Benchmark for nitratine (NaNO3)

Lattice constant c. Measurements give 16.829 Å (soda niter (calcite type), 298 K, X-ray diffraction), 16.818 Å (calcite type (NaNO3 structure), hexagonal cell, 296 K), 16.822 Å and 16.81 Å (calcite type, single crystal, Laue X-ray diffraction). Calculations give 16.44 Å with GGA-PBEsol, 16.83 Å with HSE, 17.04 Å with GGA-PBE, 15.51 Å with LDA and 16.26 Å with r²SCAN.